Computed values

Sr2ScS3F in I4mm, at 3 GPa / PBE / reciprocal of the direction-averaged inverse hole effective mass 0.535 m_e
cubic Pb2ZrNbO6 in Fm-3m, cubic, strained +1.5% in shear between [110] and [001] / PBE / nearest-neighbor distance averaged over all atoms 2.189 Å / minimum distance from Pb to its nearest neighbors 2.817 Å / longest center-to-vertex distance in the Pb coordination polyhedron 3.022 Å
hexagonal FeGe, ferromagnetic configuration / PBE / mean atomic volume 14.5 Å³/atom [experiment: FeGe (P213): volume 12.89 Å³/atom (diffraction)]
orthorhombic MgCd2ZnSe4 in Amm2, orthorhombic, -2.4% strain applied along the [100] axis / HSE06@PBE / computed smallest valence-to-conduction band gap at the same k-point 1.897 eV